DFT results

Within PBE+D3(BJ), rhombohedral cadmium iodide (CdI2) (R-3m, #166) is found to have a lowest optical phonon at the zone centre (negative if imaginary) of 52.22 cm⁻¹, a mean electronic relative permittivity of 5.311, a long-wavelength refractive index (mean over directions) of 2.304 and a birefringence (extraordinary less ordinary index) of -0.185. Experiment gives CdI2 (phase not stated) an electronic permittivity of 4.6 (in the basal plane, infrared reflectivity), a refractive index of 2.7 (at 600 nm) and a size of the birefringence of 0.3 (single crystal, at 400 nm, approximate, uniaxial negative, near absorption threshold).

rhombohedral TiMg2SiO6 (R-3, #148) (R-3 atomic arrangement with 100% mixed pairs) was studied in rigid-ion Morse (force field), where its transverse speed of sound in a polycrystal equals 4.598 km/s and its elastic Debye temperature equals 713.0 K.

orthorhombic Ni2GeSi (Pmn21, #31) (-2% (001) biaxial strain) was studied in DFT-PBEsol (remark: doubtful), where its energy relative to the unstrained cell equals 8.675 meV/atom.

Within DFT-PBEsol, cubic Si5Ge3 (P-43m, #215) (at p = 2 GPa) is found to have a volume of 20 Å³ per atom.

rhombohedral yttrium orthoaluminate (YAlO3) (R32, #155) was studied in DFT-r2SCAN (remark: without LO-TO splitting), where its highest zone-center phonon equals 716 cm⁻¹.

Within DFT-PBEsol, orthorhombic NiFe intermetallic (Fmmm, #69) (uniaxial strain ∥ [100]: -1%) is found to have a density of states within about 0.2 eV of the Fermi level of 0.883 states/eV per atom, a spin polarisation near the Fermi level of -45.52 %, a largest spin moment on one atom of 2.583 μB, an energy relative to the unstrained cell of 0.796 meV/atom and a uniaxial stress, positive in tension of -2.624 GPa. Measurements on unstrained Fe0.5Ni0.5 (alloy, Fm-3m) find an ordered moment of 2.54 μB (single crystal, for Fe, 300 K, disordered, neutron scattering).

Within DFT (LDA), cubic Li6CaCl8 (lithium calcium chloride) (Fm-3m, #225) is found to have a volume of 17 Å³ per atom.

orthorhombic lanthanum dialuminide (LaAl2) (Cmmm, #65) was studied in DFT-PBEsol, where its density of states within about 0.2 eV of the Fermi level equals 0.639 states/eV per atom.

hexagonal Zr3Ti2Ge3 (zirconium titanium germanide) (P63/mcm, #193) was studied in DFT-PBE, where its calculated band gap equals 0.0 eV.

A 2D sheet of ZrHfS2Se2 (both in-plane lattice constants changed by +2%) was studied in DFT-PBEsol, where its calculated smallest direct gap equals 0.809 eV.

Within DFT-PBEsol, rhombohedral ZnHgSeTe (R3m, #160) (-1% (10-10) biaxial strain) is found to have a volume of 28 Å³ per atom.

orthorhombic bismuth oxide (Bi2O3) (Fdd2, #43) (-1% (010) biaxial strain) was studied in DFT-PBEsol, where its volume equals 16 Å³ per atom. Measurements on unstrained Bi2O3 (P-421c) find a volume of 16.91 Å³/atom (diffraction).

trigonal Cd3ZnS4 (cadmium zinc sulfide) (P3m1, #156) (keeping the Cd3ZnSe4 lattice) was studied in DFT-PBE (remark: without LO-TO splitting), where its highest zone-center phonon equals 258 cm⁻¹.

Within DFT-r2SCAN, tetragonal PbSiC2 (P-4m2, #115) is found to have a formation energy of 0.7 eV per atom.

orthorhombic LiAuTe (lithium gold telluride) (Fddd, #70) was studied in DFT-PBE (remark: without LO-TO splitting), where its highest zone-center phonon equals 286 cm⁻¹.

Within PET-OMat-S (machine-learned potential), monoclinic CdZnW2O8 (cadmium zinc tungsten oxide) (P2, #3) (remark: without LO-TO splitting) is found to have a highest zone-center phonon of 836 cm⁻¹.

Within optB88-vdW, orthorhombic AlGaPSb (Pmm2, #25) is found to have a bulk modulus of 60 GPa.

Within PET-OMAD-S (machine-learned potential), InGaN2 (P3m1) is found to have a formation energy of -0.2 eV per atom.

Within HSE06@PBE, monoclinic Hf3Ge2SiN8 (Pm, #6) is found to have a calculated smallest direct gap of 3.325 eV.

monoclinic PtNbS2Se2 (P2/m, #10) was studied in r2SCAN+D3(BJ), where its formation energy equals -0.7 eV per atom.

Within PET-OMat-S (machine-learned potential), tetragonal rubidium tetrafluoromanganate(II) (Rb2MnF4) (I4/mmm, #139) (+1.5% (001) biaxial strain) is found to have a volume of 19 Å³ per atom.

Within DFT-PBE, MnSe (R-3m) (+2% biaxial strain in the (0001) plane, other dimensions held) is found to have a largest spin moment on one atom of 4.098 μB, an energy relative to the unstrained cell of 6.361 meV/atom and a mean in-plane stress, positive in tension of 2.944 GPa.

monoclinic Sn2GeSiO8 (C2/m, #12) was studied in DFT (LDA), where its lattice constant a equals 8.996 Å, its lattice constant b equals 5.985 Å, its lattice constant c equals 4.518 Å, its density equals 6.365 g/cm³, its mean distance to the nearest neighbour equals 1.849 Å and its β of the conventional cell equals 91.08 °.

monoclinic InB5N4P2 (Cm, #8) was studied in rev-vdW-DF2, where its formation energy equals -0.2 eV per atom.

tetragonal Ga2AlP3 (gallium aluminum phosphide) (I-4m2, #119) was studied in MACE-MPA-0 (machine-learned potential), where its energy relative to the C222 order equals -1.153 meV/atom.

Within DFT-PBEsol, tetragonal Ga6InAlN8 (gallium indium aluminum nitride) (P-42m, #111) (+1% equibiaxial strain in (001), other strain components zero) is found to have a mean distance to the nearest neighbour of 1.957 Å, a shortest distance from N to its first shell of neighbours of 1.908 Å and a longest distance from N to its first shell of neighbours of 2.129 Å.

trigonal GaAlBi2 intermetallic (P3m1, #156) was studied in DFT-r2SCAN, where its volume equals 32 Å³ per atom.

Within GLLB-SC, tetragonal Hg2ClI (I4mm, #107) is found to have a calculated smallest direct gap of 3.377 eV.

A 2D sheet of WMoS4 (tungsten molybdenum sulfide) (both in-plane lattice constants changed by -1%) was studied in DFT-r2SCAN, where its electron affinity equals 4.1 eV.

Within DFT-PBE, LiBiS2 (P4/mmm) is found to have a density of 5.317 g/cm³, a mean distance to the nearest neighbour of 2.724 Å, a lattice constant a of 4.006 Å, a lattice constant c of 5.449 Å and a mean distance from the Li site to its 6 nearest neighbours of 2.797 Å.

Within DFT-HSE06, trigonal GaB2Sb3 (P3m1, #156) is found to have a calculated band gap of 0.0 eV.

tetragonal zirconium titanate (ZrTiO4) (I-4m2, #119) was studied in HSEsol, where its calculated band gap equals 3.7 eV. Experiment gives ZrTiO4 (alloy, Pbcn) a band gap of 3.65 eV (diffuse reflectance at room temperature).